Calculated properties

- Cu16ZnGa6SnB8S32 (space group P-4): r²SCANh enthalpy of formation -0.58 eV/atom
- In$_3$Cu$_2$ (space group I4/mmm, no. 139): r²SCAN+rVV10 mass density 7.87 g/cm^3, energy relative to the most stable decomposition products 167 meV/atom, cohesive energy of the solid 3.14 eV/atom, density of states at the Fermi level 0.39 per eV per atom
- MgInO$_5$P (space group Pnma, no. 62): an optimally tuned hybrid with spin-orbit coupling calculated band gap 6.40 eV
- Sc$_5$O$_7$ (space group C2/m, no. 12): r²SCAN+rVV10 calculated band gap 0.00 eV
- Al$_2$Fe$_3$Nb$_3$ (space group P6$_3$/mmc, no. 194): r²SCAN net magnetic moment μ 0.34 Bohr magnetons per atom
- TcCuO$_4$ (space group Pna2$_1$, no. 33): r²SCAN+U+rVV10 mass density 4.15 g/cm^3, energy relative to the most stable decomposition products 55 meV/atom
- AgYBaTe$_3$ (space group Cmcm, no. 63): r²SCAN+rVV10 enthalpy of formation -1.49 eV/atom
- Al$_4$ZnMgO$_8$ (space group R$\bar{3}$m, no. 166), gap: G0W0, wavelength: 193, thickness: 500: an independent-particle absorption spectrum (r²SCAN, shifted to G0W0's gap) calculated offset of the absorption edge above E$_g$ 0.01 eV, n(193 nm) 1.78, birefringence (λ = 193 nm) 0.002
- Ni$_4$YGe (space group P$\bar{6}$m2, no. 187): RPBE (remark: −0.79 eV on another face) E$_{ads}$(N) from RPBE -0.48 eV
- CaHf$_6$C$_5$Bi$_2$ (space group R$\bar{3}$m, no. 166), (0001) surface plane: r²SCAN surface energy σ 0.14 J/m2
- MgCo2Al6O12 (space group I41/amd): r²SCAN+U net magnetic moment μ 0.00 Bohr magnetons per atom
- Bi$_2$PbO$_4$ (space group R$\bar{3}$m, no. 166): HSE06 calculated min. direct gap 3.17 eV
- kyawthuite (BiSbO4) (space group C2/c): r²SCAN+rVV10 mass density 8.46 g/cm^3, energy relative to the most stable decomposition products -79 meV/atom, cohesive energy of the solid 4.34 eV/atom
- Sc$_6$PtLiI$_{12}$ (space group R$\bar{3}$, no. 148): r²SCAN+rVV10 mass density 5.10 g/cm^3, energy relative to the most stable decomposition products -1 meV/atom, cohesive energy of the solid 3.89 eV/atom
- calcium yttrium aluminate (space group I4mm, no. 107): an estimate of Ce³⁺'s light (r²SCAN+U ΔSCF and a learned potential's force constants) estimated ΔE$_{Stokes}$(Ce³⁺) 0.47 eV, estimated PL linewidth of each Ce(III) doublet component at T = 300 K 292 meV
- BaSiSe3 (space group Pnma), Ag on Ba's site: the study of a defect (r²SCAN, against HSE06's band edges) energy of formation of the defect with the Fermi energy at the gap centre, in the growth limit that favours it 0.23 eV
- zirconium diantimonide (space group I4/mcm, no. 140), (110) surface plane: PBEsol vacuum work function 4.42 eV
- orthorhombic tritantalum pentanitride, (110) surface plane: r²SCAN IP 5.71 eV [experiment: Ta3N5 (orthorhombic, Cmcm): ionisation energy = 6.2 eV (nanostructure, UPS)]
- baria (space group P6$_3$/mmc, no. 194): HSE06 calculated band gap 3.70 eV [experiment: BaO (rocksalt, Fm-3m): band gap = 4.0 eV]
- La3Bi2Se (space group P-3m1): r²SCAN+rVV10 enthalpy of formation -1.61 eV/atom
- W$_2$As$_3$S$_4$ (space group P312, no. 149), (10$\bar{1}$3) surface plane: r²SCAN+rVV10 (remark: may be polar) surface energy σ 0.75 J/m2
- Ag$_2$Sr$_7$O$_{12}$ (space group R32, no. 155): r²SCAN K$_0$ 91 GPa
- CuLa$_2$SiI (space group P6$_3$/mmc, no. 194): r²SCAN K$_0$ 53 GPa
- Sc$_4$ZnN$_3$ (space group P6$_3$/mmc, no. 194): r²SCAN K$_0$ 138 GPa
- zirconium chloride (space group P2/c, no. 13): r²SCAN+rVV10 elongation of the Wulff polyhedron 2.61, degree of flatness of the equilibrium particle shape 1.06, dominant facet family's share of the equilibrium crystal shape (ECS) area 30 %, average surface energy γ$_{avg}$ of the Wulff particle 0.13 J/m2, formation energy of a 5-nanometer particle -2.128 eV/atom, ECS sphericity 0.83
- MoSn$_5$Cd$_6$Cu$_{12}$Te$_{18}$Se$_5$Br (space group P1, no. 1): r²SCAN+rVV10 K$_0$ 50 GPa
- Sn$_5$In$_2$Ru$_8$Ta$_3$BaCs (space group Pmm2, no. 25): r²SCAN+rVV10 energy relative to the most stable decomposition products 81 meV/atom
- SnPBr (space group I4$_1$/a, no. 88): r²SCAN+rVV10 enthalpy of formation -0.38 eV/atom
- NbCsTe$_3$ (space group C222$_1$, no. 20): r²SCAN+rVV10 G 11 GPa, Young modulus 29 GPa
- ZnNdSbO (space group P4/nmm, no. 129): HSEsol (remark: 4f levels left out) calculated band gap 0.80 eV
- Ti4SiSb2 (space group I4/mcm): r²SCAN calculated band gap 0.00 eV
- BaPdPt2 (space group P63/mmc): r²SCAN enthalpy of formation -0.68 eV/atom